Simulation summary

InSe in R3m, #160, two-dimensional structure, 1 layer
functional: LDA
ionization potential: 6.00 eV

L12 Fe3Pt in Pm-3m, (111) surface, 8.6 Å film
functional: revPBE
remark: doubtful: it includes the strain energy of another functional's geometry
surface energy: 1.72 J/m²

Rh, film, in (001) orientation,, about 12 Å thick, with Co for the outermost Rh
functional: PBE
mean distance to the nearest neighbour: 2.578 Å
height between the outermost atoms: 9.124 Å
distance from a replaced site to the nearest atom of the rest of the film: 2.524 Å

Rb4Pd3Ni3S8 in C2, Ga substituting for Ni (site 3 of 3), 1 in 6
functional: PBE0
calculated widest gap near the Fermi level: 2.059 eV
calculated gap between filled and empty levels: 2.059 eV
net spin moment of the cell: 1 μB
largest spin moment on one atom: 0.883 μB

MoN in P6$_{3}$/mmc, #194, neutral $\mathrm{Vac_{N}}$, 32-atom cell, Mo-rich
functional: PBEsol
formation energy: 0.50 eV

SnGeCr4Si2Se12, sheet
functional: HSE06
remark: doubtful: it includes the strain energy of another functional's geometry
energy of mixing from GeCr2SiSe6 and SnCr2SiSe6 as such sheets: 1.409 meV/atom

ordered WGe$_{0.5}$Si$_{1.5}$ in P4mm, #99
functional: PBE
elastic constant C33: 465.9 GPa
elastic constant C44: 184.8 GPa
Poisson's ratio (Hill average): 0.171
longitudinal speed of sound in a polycrystal: 6.528 km/s
transverse speed of sound in a polycrystal: 4.111 km/s
elastic Debye temperature: 557.2 K

ordered Hf$_{0.8}$Zr$_{0.2}$S$_{2}$, two-dimensional structure
functional: PBEsol
electron affinity: 5.23 eV

Si$_{3}$Ge$_{2}$Sn in P3m1, #156
functional: HSE06
calculated widest gap near the Fermi level: 0.709 eV
calculated gap between filled and empty levels: 0.709 eV

GeSiN$_{2}$O in Cm, #8, neutral $\mathrm{Vac_{Si}}$, under -2.25% of biaxial strain in the (100) plane (on the ordered crystal's own axes), 30-atom cell
functional: PBEsol
mean outward shift of the defect site's first shell of neighbours: -0.061 Å
largest shift of a host atom: 0.500 Å

MgZnO2 in P4/mmm
functional: MACE-MPA-0 (machine-learned potential)
highest zone-centre vibration of the computed cell: 460.5 cm⁻¹
energy of mixing from ZnO and MgO in the Fm-3m structure: -9.110 meV/atom

GaScYN$_{3}$ in P3m1, #156, neutral $\mathrm{Vac_{N}}$ (next to 3 Sc and 3 Y), 24-atom cell, from the pure elements
functional: PET-OMAD-S (machine-learned potential)
formation energy: 4.29 eV

SnTiSi$_{8}$C$_{10}$ in Pm, #6
functional: GFN1-xTB (tight binding)
remark: doubtful
mean electron effective mass: 4.70 electron masses

ordered Sb$_{2}$S$_{1.5}$Te$_{1.5}$ in C2/m, #12, two-dimensional structure, 1 layer
functional: PBE+D3(BJ)
mean distance to the nearest neighbour: 2.796 Å
height between the outermost atoms: 7.173 Å
lattice constant a: 4.063 Å
lattice constant b: 7.019 Å

La$_{2}$Sb in I4/mmm, #139, $\mathrm{Bi_{Sb}}$, 1 in 10
functional: r2SCAN
substitution energy: 0.50 eV

Bi$_{2}$Pd$_{3}$S$_{2}$ in R$\bar{3}$m, #166, neutral $\mathrm{Bi_{Pd}}$, 28-atom cell
functional: PBEsol
largest shift of a host atom: 0.399 Å

ZnMgCdO$_{3}$ in Cm, #8
functional: PBE+D3(BJ)
remark: doubtful: it includes the strain energy of another functional's geometry
energy of mixing from CdZn2O3 and CdMg2O3 in the Cm structure: -2.454 meV/atom

rock-salt GeC
functional: LDA
remark: doubtful: it includes the strain energy of another functional's geometry
formation energy: 1.18 eV per atom

galena (PbS)
functional: HSE06
calculated smallest direct gap: 0.962 eV
measured: smallest direct gap = 0.41 eV (rocksalt, 300 K)

orthorhombic GeS in Pnma, sheet, 1 layer
functional: LDA
calculated smallest direct gap: 1.489 eV
measured: bulk GeS (Pnma): smallest direct gap = 1.59 eV (single crystal, 295 K, photoreflectance)

ZrTiSi2 in Pmn21, (100) surface, 5.5 Å film
functional: PBEsol
surface energy: 2.07 J/m²

Ga$_{4}$Pt in Ccce, #68, (110) surface, 7.6 Å film
functional: r2SCAN
remark: doubtful
density of states within about 0.2 eV of the Fermi level: 0.361 states/eV per atom

LiBC in P6$_{3}$/mmc, #194, $\mathrm{Mg_{Li}}$, 1 in 18
functional: PBE
lattice constant a: 2.758 Å
lattice constant c: 7.072 Å
mean distance from the doped site to its 12 nearest neighbours: 2.380 Å
change in volume per atom: 0.408 %

AlGa$_{4}$YN$_{6}$ in P3m1, #156, $\mathrm{C_{N}}$ (site 6 of 6), 5.56% C
functional: LDA
calculated widest gap near the Fermi level: 1.343 eV
calculated gap between filled and empty levels: 0.000 eV

MgNaBO$_{3}$ in C2/c, #15, neutral $\mathrm{Vac_{O}}$ (5-fold site), 36-atom cell
functional: HSE06
calculated widest gap near the Fermi level: 4.008 eV
calculated gap between filled and empty levels: 4.008 eV

Sr3CaMg8 in P3m1
functional: PBE
remark: doubtful
density of states within about 0.4 eV of the Fermi level: 0.753 states/eV per atom

CoNiSi4 in Pmmn, Pt substituting for Co, 1 in 4
functional: PBE
density of states within about 0.4 eV of the Fermi level: 0.190 states/eV per atom

Mn$_{2}$MgO$_{4}$ in I4$_{1}$/a, #88
functional: PBEsol
remark: not the ground state
largest spin moment on one atom: 3.622 μB

SnSi$_{2}$Ge$_{3}$ in P3m1, #156, neutral $\mathrm{Vac_{Si}}$ (next to 1 Ge and 3 Si), 24-atom cell
functional: PBE
mean outward shift of the defect site's first shell of neighbours: -0.536 Å
largest shift of a host atom: 1.957 Å

AgSrSeF in P4/nmm, #129, (100) surface, 8.4 Å film
functional: HSE06@PBE
calculated band gap: 1.67 eV

SnGeSi$_{10}$ in Pm, #6
functional: GFN1-xTB (tight binding)
shear modulus (Hill average): 41.08 GPa
Young's modulus (Hill average): 105.6 GPa
highest zone-centre vibration of the computed cell: 469.2 cm⁻¹
energy of mixing from GeSi5 and SnSi5 in the P21/m structure: -7.647 meV/atom
Poisson's ratio (Hill average): 0.286
Vickers hardness (empirical estimate): 6.203 GPa

WMoTe4 in Pmn21, sheet, 3 layers
functional: optB88-vdW
work function: 4.64 eV